Computed values

Formula & Space group & Theory & Result & expt. \\
\hline
Li8Cu5O10 & Cm, no. 8 & r²SCAN & calculated min. direct gap 0.37 eV & - \\
KHfS3 & C2/c, no. 15 & HSE & calculated min. direct gap 2.67 eV; calculated fundamental gap including spin–orbit effects 2.63 eV; calculated minimum direct band gap with spin-orbit coupling 2.67 eV & - \\
RbZn2(BO3)Br2 & R32, no. 155 & GW (G₀W₀@r2SCAN) & calculated min. direct gap 7.07 eV; spectral weight of the quasiparticle peak at the VBM 0.79; quasiparticle renormalization factor Z at the CBM 0.86; calculated fundamental gap including spin–orbit effects 6.75 eV; calculated minimum direct band gap with spin-orbit coupling 6.95 eV & optical gap 5.79 eV (UV absorption edge) \\
KPuGe2Br8 & P-1 & r2SCAN+rVV10 & calculated min. direct gap 1.07 eV; calculated fundamental gap including spin–orbit effects 0.86 eV & - \\
KMnP & P4/nmm, no. 129 & HSE & calculated min. direct gap 2.05 eV & - \\
Fr6BaF8 & Fm-3m, no. 225 & HSE & calculated min. direct gap 6.29 eV; calculated fundamental gap including spin–orbit effects 6.04 eV; calculated minimum direct band gap with spin-orbit coupling 6.04 eV & - \\
Cs2CuScBr6 & Fm-3m, no. 225 & HSE & calculated min. direct gap 3.62 eV; calculated fundamental gap including spin–orbit effects 3.45 eV & - \\
Cs2Sn2Se3 & P-1, no. 2 & HSE & calculated min. direct gap 1.90 eV; calculated fundamental gap including spin–orbit effects 1.79 eV; calculated minimum direct band gap with spin-orbit coupling 1.87 eV & - \\
K2Ac2RhO7 & R-3c, no. 167 & HSE & calculated min. direct gap 1.22 eV & - \\
PbZrSiO5 & C2/c & HSE & calculated min. direct gap 4.86 eV; calculated fundamental gap including spin–orbit effects 4.32 eV; calculated minimum direct band gap with spin-orbit coupling 4.49 eV & - \\
Cs3TlNp2Se6 & C2/m & HSE & calculated min. direct gap 1.48 eV & - \\
C12H12CaN2O8 & P21/c, no. 14 & HSE & calculated min. direct gap 3.93 eV; calculated fundamental gap including spin–orbit effects 3.89 eV & - \\
SrRuO3 & Cm & GW (G₀W₀@HSE06) & calculated min. direct gap 1.26 eV; spectral weight of the quasiparticle peak at the VBM 0.72; quasiparticle renormalization factor Z at the CBM 0.71 & - \\
Rb3InOS2 & C2/m, no. 12 & HSE & calculated min. direct gap 3.19 eV; calculated fundamental gap including spin–orbit effects 3.12 eV & - \\
LiPb2GaCl6 & R3, no. 146 & r2SCAN+rVV10 & calculated min. direct gap 3.36 eV; calculated fundamental gap including spin–orbit effects 2.32 eV & - \\
Si6O7Cl10 & P21/m & HSE & calculated min. direct gap 7.18 eV; calculated fundamental gap including spin–orbit effects 7.07 eV & - \\
Ag3MoO3F3 & R3 & HSE & calculated min. direct gap 3.64 eV; calculated fundamental gap including spin–orbit effects 3.24 eV & - \\
Cs5CuP2 & P63/mmc & HSE & calculated min. direct gap 1.19 eV; calculated fundamental gap including spin–orbit effects 0.76 eV & - \\
Ag3Zn2F7 & I4/mmm, no. 139 & HSE & calculated min. direct gap 3.64 eV; calculated fundamental gap including spin–orbit effects 3.15 eV & - \\
AcSc(PO4)2 & P-3m1 & HSE & calculated min. direct gap 6.04 eV; calculated fundamental gap including spin–orbit effects 6.05 eV; calculated minimum direct band gap with spin-orbit coupling 6.05 eV & - \\
RbK5As2 & P3m1, no. 156 & HSE & calculated min. direct gap 0.77 eV; calculated fundamental gap including spin–orbit effects 0.64 eV & - \\
KTlAg2Br6 & R3, no. 146 & HSE & calculated min. direct gap 1.28 eV; calculated fundamental gap including spin–orbit effects 1.26 eV; calculated minimum direct band gap with spin-orbit coupling 1.27 eV & - \\
C16H13NO & P-1, no. 2 & HSE & calculated min. direct gap 2.64 eV; calculated fundamental gap including spin–orbit effects 2.48 eV & - \\
SrTiO3 & P21/m & GW (G₀W₀@r2SCAN) & calculated min. direct gap 6.49 eV; spectral weight of the quasiparticle peak at the VBM 0.76; quasiparticle renormalization factor Z at the CBM 0.85; calculated fundamental gap including spin–orbit effects 6.26 eV; calculated minimum direct band gap with spin-orbit coupling 6.49 eV & SrTiO3 (cubic perovskite): smallest direct gap 3.75 eV (298 K, Gamma-Gamma); SrTiO3 (perovskite, Pm-3m): band gap 3.3 eV \\